Simulation summary

DFT (PBEsol) gives Sc2InN3 (#164) an electron band mass of 0.34 m0.

PBE0@PBE gives BaCaSn2O6 (P4/mmm) a calculated direct gap Eg,dir of 3.942 eV.

SCAN gives CrCS (#31) (+1.6% biaxial strain in the (001) plane, other dimensions held) a DOS within ~0.2 eV of EF of 0.678 states/eV per atom, a strain-induced change in total energy of 4.096 meV atom⁻¹ and an average in-plane normal stress (+ tensile, − compressive) of 3.542 GPa.

DFT (PBEsol) gives VNbO4 (#109) (no spin) (remark: doubtful) a ΔE with respect to the FM-initialized state of 251.0 meV per V atom.

DFT (PBEsol) gives HfNb2N3 (#12) a calculated bandgap energy of 0.0 eV.

DFT (PBEsol) gives Zr3AlN (#63) (-1.5% biaxial strain in the (001) plane, other dimensions held) a DOS within ~0.2 eV of EF of 0.615 states/eV per atom.

PBE+D3(BJ) predicts that In7GaTeSe7 (#156) (+5.4% shear strain between [11-20] and [0001]) has an average nearest-neighbor distance of 2.660 angstrom, a smallest first-neighbour distance of gallium of 2.555 angstrom and a longest Ga bond length in the first coordination shell of 2.627 angstrom.

DFT (PBE) gives Ga2Al3P3As2 (#8) (-4.5% biaxial strain in the (100) plane, other dimensions held) an electron band mass of 0.33 m0.

DFT (PBE) predicts that Pb2NbZrO6 (#123) (on the lattice of Pb2NbTiO6) has a DOS within ~0.2 eV of EF of 0.336 states/eV per atom.

MACE-MPA-0 (machine-learned potential) predicts that ordered Sn0.375Si0.625 (#160) has a mean atomic volume of 26 Å³ per atom.

EAM (force field) gives Fe2Co2PtAu3 (#99) a Voigt–Reuss–Hill shear modulus of 50.56 GPa, a Young's modulus (Voigt–Reuss–Hill average) of 139.1 GPa, a second-order elastic constant C11 of 252.7 GPa, a second-order elastic constant C12 of 148.1 GPa, a second-order elastic constant C13 of 172.5 GPa and a second-order elastic constant C33 of 195.4 GPa.

DFT (PBEsol) predicts that hcp Mg (#194) (-0.8% biaxial strain in the (11-20) plane) has a mean atomic volume of 22 Å³ per atom. When unstrained Mg (P63/mmc) is measured, the volume is 23.24 Å³/atom (diffraction).

SevenNet-l3i5 (machine-learned potential) gives Ti2NbMoN4 (#156) (+0.5% uniaxial strain along [1-100]) a mean atomic volume of 11 Å³ per atom.

PBE+U gives GdFe2SiC (#63) a largest atomic spin magnetic moment of 6.890 μB.

revPBE predicts that α-AgAlO2 has a calculated bandgap energy of 1.4 eV. In experiments on it, the band gap is 3.2 eV (3-layer polytype, powder, diffuse reflectance).

DFT (PBE) gives ordered AlP0.8As0.2 (#82) (-3% biaxial strain in the (001) plane) an electron band mass of 0.33 m0.

MACE-MPA-0 (machine-learned potential) gives Ag10Cu2Sn3Sb (Pm) a lowest optical phonon frequency at Γ (imaginary shown as negative) of 32.20 1/cm.

PBE+U gives GdRh3Si7 (#167) a largest atomic spin magnetic moment of 6.880 μB.

mBJ predicts that MgCdPb2O4 (Pm) (remark: doubtful) has a reciprocal of the direction-averaged inverse hole effective mass of 2.977 m0.

DFT (PBE) predicts that an isolated sheet of ordered In0.5Ga0.5S (on the lattice of InGaSe2) has an electron band mass of 0.21 m0.

RPBE predicts that Pt2Si3 (#194) (+0.8% biaxial strain in the (0001) plane) has a DOS within ~0.2 eV of EF of 0.316 states/eV per atom, a strain-induced change in total energy of 1.961 meV atom⁻¹ and an average in-plane normal stress (+ tensile, − compressive) of 2.389 GPa.

DFT (PBE) predicts that FeNiB2 (#26) (-2.25% uniaxial strain along [100], other dimensions held) has a strain-induced change in total energy of 6.345 meV atom⁻¹ and a uniaxial stress (tension positive) of -10.97 GPa.

DFT (PBEsol) predicts that SnSi2C3 (I-4m2) (+2.4% biaxial strain in the (001) plane, other dimensions held) has an average nearest-neighbor distance of 1.980 angstrom, a smallest first-neighbour distance of carbon of 1.939 angstrom and a longest C bond length in the first coordination shell of 2.162 angstrom.

DFT (PBE) predicts that BaTiO3 (#221) (on the lattice of SrTiO3) has a calculated bandgap energy of 1.9 eV. In the lab, unstrained BaTiO3 (Pm-3m) shows a band gap of 3.41 eV (thermal gap from high-temperature equilibrium conductivity (above 600 C), conductivity minimum vs PO2).